rock-salt cesium chloride / DFT (PBEsol) / static permittivity: 6.0; vs lab value: CsCl (Pm-3m): static permittivity = 7.2
W2S3Se in P3m1 / PBE+D3(BJ) / static permittivity: 12.2